formula & space group & case & experimental value & functional & remark & result \\
\hline
CuAlSi2P4 & P-42m & - & - & r²SCAN & - & compression modulus 103 GPa \\
VSbO5 & P212121 & - & - & r2SCAN+U+rVV10 & - & ΔH_f -1.91 eV/atom \\
calcium scandium oxide & Cmcm & - & - & r²SCAN & - & ΔH_f -3.68 eV/atom \\
Cs2MgHg2Te4 & Ibam & (011) facet & - & r²SCAN & perhaps lowered by a distortion & surface energy σ 0.14 J m⁻² \\
Ba20OTe19 & P-1 & - & - & r2SCAN+rVV10 & - & ΔH_f -2.11 eV/atom \\
Ni5Ta3O12 & R-3 & - & - & r²SCAN & - & compression modulus 176 GPa \\
HfFeAl & P-62m & - & - & r²SCAN & - & r.m.s. velocity on the Fermi surface 2.21 10⁵ m/s; Drude plasma frequency for E ∥ a 2.54 eV; unscreened plasma frequency along b 2.54 eV; c-axis plasma frequency 2.79 eV \\
Zr9Sn4N6 & R-3m & - & - & r²SCAN & - & volume per atom 15.9 Å^3/atom \\
Ni9Al6Si10 & Imm2 & - & - & r²SCAN & - & theoretical bandgap energy 0.00 eV \\
Pb7PdCr8O32 & P1 & - & - & r²SCAN & - & compression modulus 40 GPa \\
Mn2Ni3Ga & I4/mmm & (116) surface & - & r²SCAN & - & oxygen adsorption energy calculated with the r²SCAN functional -0.71 eV; carbon adsorption energy calculated with the r²SCAN functional 2.26 eV; carbon adsorption energy minus oxygen adsorption energy with the r2SCAN meta-GGA functional 2.97 eV \\
Ca7MnTaW7O32 & P1 & - & - & r2SCAN+U+rVV10 & - & theoretical bandgap energy 1.63 eV \\
MgZnBeTe3 & P31 & - & - & r2SCAN+rVV10 & - & net spin moment 0.00 Bohr magnetons per atom \\
Ga4Al12SiAs15 & I-43m & (110) facet & - & r²SCAN & on the Ga2Al2SiAs3 side of (110), with the saddle 0.59 eV below the gas & dissociative adsorption barrier of gas-phase NH3 (r2SCAN) 0.00 eV \\
BaZr4N6 & P2/m & - & - & r²SCAN & - & net spin moment 0.00 Bohr magnetons per atom \\
Zn2(NH2)F3 & Pmmn & - & - & HSE06 & - & theoretical bandgap energy 5.11 eV \\
zinc carbodiimide & I-42d & - & - & r2SCAN+rVV10 & - & Wulff shape elongation 2.48; flatness of the equilibrium crystal habit 1; area fraction of the dominant facet family in the Wulff shape 64 %; weighted surface energy γ̄ (Wulff shape) 0.70 J m⁻²; formation energy of a 5 nm nanoparticle -0.082 eV/atom; sphericity of the Wulff shape 0.81 \\
LiIr & P-6m2 & (0001) facet & - & r2SCAN+rVV10 & - & surface energy σ 1.41 J m⁻² \\
Cu3PSe3S & Pmn21 & - & - & r²SCAN & - & shear modulus 33 GPa; modulus of elasticity in tension 87 GPa \\
Zr2Mn3Ge & R-3m & - & - & r²SCAN & - & net spin moment 0.28 Bohr magnetons per atom \\
ScGe3 & Cmcm & - & - & r²SCAN & - & compression modulus 86 GPa \\
Y4Ag2Sb & I-42d & - & - & r2SCAN+rVV10 & - & ΔH_f -0.48 eV/atom \\
Hf6O11S & P21/c & - & - & r²SCAN & - & crystal density 9.91 g/cm^3; decomposition energy ΔE_d (compound minus competing phases) 27 meV per atom; E_coh 7.63 eV/atom \\
BaGeSiO5 & P21/m & - & - & HSE06 & - & volume per atom 16.0 Å^3/atom \\
CaCu9In2 & P4/mbm & (001) facet & - & r²SCAN & - & workfunction 3.69 eV \\
Zr2FeCo5B2 & P4/mbm & double counting: fixed, kelvin: 600 & - & r2SCAN+DMFT at 600 K with a fixed double counting & - & magnetic-ion contribution to the states at the poorer edge of the DMFT gap (0 if there is no gap or a wide band sets it) 0.00 % \\
sodium hafnate & C2/m & - & - & HSE06 & - & theoretical bandgap energy 6.36 eV \\
iron(III) oxyfluoride & Pnma & face: (4 1 0) & - & r2SCAN+U & - & weighted surface energy γ̄ (Wulff shape) 0.81 J m⁻²; area fraction of the dominant facet family in the Wulff shape 41 %; Wulff shape elongation 1.09 \\
Ni2Si3 & P63/mmc & - & - & r²SCAN & - & shear modulus 72 GPa; modulus of elasticity in tension 189 GPa \\
Ti4Mo5Al23 & P4/mmm & - & - & r²SCAN & - & compression modulus 136 GPa \\
diniobium pentoxide & P21/c & - & Nb2O5 (phase not stated): density = 4.6 g/cm³ (given as specific gravity), cohesive energy = 6.85 eV per atom (atomization enthalpy at 298 K, from measured heats, thermochemical cycle) & r²SCAN & - & crystal density 5.07 g/cm^3; decomposition energy ΔE_d (compound minus competing phases) 36 meV per atom; E_coh 6.72 eV/atom \\
zinc germanium diphosphide & P-4m2 & - & ZnGeP2 (I-42d): bulk modulus = 79 GPa (energy-dispersive x-ray diffraction in a diamond anvil cell) & r²SCAN & - & compression modulus 85 GPa \\